According to MACE-MPA-0 (machine-learned potential), Sc2AgC in R-3m has a bulk modulus B of 76 GPa.
According to PBEsol, Ca2IrInN in P4/mmm has a bulk modulus B of 83 GPa.
At the MACE-MPA-0 (machine-learned potential) level, TlCdInI6 in P312 shows a bulk modulus B of 10 GPa.
According to PET-OMat-S (machine-learned potential), Pd5Sn in C2/m has a bulk modulus B of 153 GPa.
At the rVV10 level, Sn3PtS4Se2Te2 in P1 shows a bulk modulus B of 37 GPa.
At the PBEsol level, ordered Sr0.75Ca0.25Se in Cmmm shows a bulk modulus B of 47 GPa.
According to PBEsol, ordered Sn0.6Ge0.2Si0.2 in R3m has a bulk modulus B of 52 GPa.
At the PBEsol level, CsCl-type ruthenium monoaluminide shows a bulk modulus B of 221 GPa. As measured, RuAl (Pm-3m) has a bulk modulus of 208 GPa (polycrystal, experimental column of Table 8).
At the GFN1-xTB (tight binding) level, TaW6 in R-3m shows a bulk modulus B of 320 GPa.
According to SevenNet-0 (machine-learned potential), Nb2TaMo in Fm-3m has a bulk modulus B of 203 GPa.
According to PBEsol, LiFeCl4 in I-4 has a bulk modulus B of 4 GPa.
According to MACE-MPA-0 (machine-learned potential), V3GaO6 in R3 has a bulk modulus B of 193 GPa.